Calculated properties

DFT-LDA predicts that LiAgBi2I8 (C2/m, #12) (remark: doubtful) has an electron effective mass of 0.37 m_e. HSE06@PBE gives B1 YN(001) (d_slab = 12.3 Å) an EA of 2.60 eV. DFT-LDA predicts that P substituting for O (site 1 of 2) in GeSiO4 (C2221) (1 in 16) has a total spin moment m_s of the cell of 1 μB and a largest on-site spin moment of 0.363 μB. DFT (PBEsol) predicts that L10 NiFe(110) (P4/mmm, #123) (d_slab = 10.7 Å) (remark: doubtful) has a DOS spin polarization near E_F of -73.83 %. r2SCAN meta-GGA predicts that YTh3P7Cl (P1, #1) (near configuration) has a pairwise interaction energy ΔE_int (positive = repulsive) of 0.637 eV. DFT (PBEsol) gives the (010) surface of Ge2SiN4 (P21/m) (4.6 Å film) an ionization energy of 6.05 eV. r2SCAN meta-GGA predicts that NbN(110) (I41md, #109) (d_slab = 13.4 Å) has an ionization energy of 2.95 eV. DFT (PBEsol) predicts that an oxygen-on-nitrogen substitution (next to 3 Si) in Ge3Si3N8 (R3, #146) (site fraction 1/16) has a ΔE_sub of 0.49 eV. DFT (PBEsol) predicts that tetragonal LiBO2 has a lattice parameter a of 4.192 Å and a c of 6.531 Å. Measurements on it find a = 4.196, c = 6.511 Å (γ, X-ray diffraction). DFT (PBEsol) predicts that HfV3 (Cmmm, #65) has a volume per atom of 15.0 Å³ per atom. DFT (PBEsol) gives a neutral iodine vacancy defect in Ba2SbI (P3m1, #156) (supercell size: 36 atoms) a calculated largest spacing between adjacent energy levels near the Fermi level of 1.019 eV and a calculated E_LUMO − E_HOMO of 0.205 eV. DFT (PBE) predicts that Ge2STe(11-20) (R3m, #160) (d_slab = 6.0 Å) (remark: doubtful: it includes the strain energy of another functional's geometry) has an E_surf of 0.27 J m⁻². r2SCAN meta-GGA gives a free-standing 2D crystal of PbSe an ionization energy of 4.52 eV. PET-OMat-S (machine-learned potential) gives Bi2TaNb3Ge4Sb2 (I4mm) an E_f of -0.17 eV atom⁻¹. DFT (PBEsol) predicts that the (010) surface of Sr2PdO3 (Immm) (4.0 Å film) has an E_surf of 1.03 J m⁻². HSE06 hybrid DFT gives a tin-on-antimony substitution (site 2 of 3) in a sheet of BiSb3S3Te3 (site fraction 1/6) (remark: doubtful) a calculated largest spacing between adjacent energy levels near the Fermi level of 0.502 eV, a total spin moment m_s of the cell of 0.000 μB and a largest on-site spin moment of 0.000 μB. SCAN gives a neutral zinc vacancy defect (site 3 of 3) in CdZn5O6 (R3, #146) (24-atom supercell, referenced to the pure elements) (remark: doubtful: it includes the strain energy of another functional's geometry) an E_f of 5.98 eV. HSE06@PBE gives a free-standing 2D crystal of 2H-WSSe (thickness of 2 layers) (remark: doubtful) an EA of 2.98 eV. MACE-MPA-0 (machine-learned potential) predicts that a germanium-on-aluminum substitution in TiNbRu4Al2 (R-3m, #166) (site fraction 1/8) has a ΔE_sub of 0.36 eV. optB88-vdW gives a neutral molybdenum-on-tantalum antisite (site 2 of 2) in Ta2TiMoS8 (Pmm2, #25) (supercell size: 24 atoms) a density of states within about 0.4 eV of the Fermi energy of 0.591 states/eV per atom. SevenNet-0 (machine-learned potential) predicts that B1 ScN has a speed of sound (longitudinal, polycrystalline) of 8.560 km s⁻¹, a transverse acoustic velocity v_T in polycrystalline form of 4.848 km s⁻¹ and a θ_D^el of 711.5 K. Experimentally, it has a Debye temperature of 721 K. PET-OMat-S+D3(BJ) (machine-learned potential) gives a free-standing 2D crystal of InGaSSe (R3m, #160) (1 monolayer) a cleavage energy of 0.29 J m⁻². DFT-LDA gives Si3C2Sn (Cmc21) an E_f of 0.34 eV atom⁻¹. rSCAN gives Ga5P4As (Cm, #8) a calculated largest spacing between adjacent energy levels near the Fermi level of 1.880 eV and a calculated E_LUMO − E_HOMO of 1.880 eV. When Ga5P4As (alloy, F-43m) is measured, the band gap is 2.2 eV (300 K).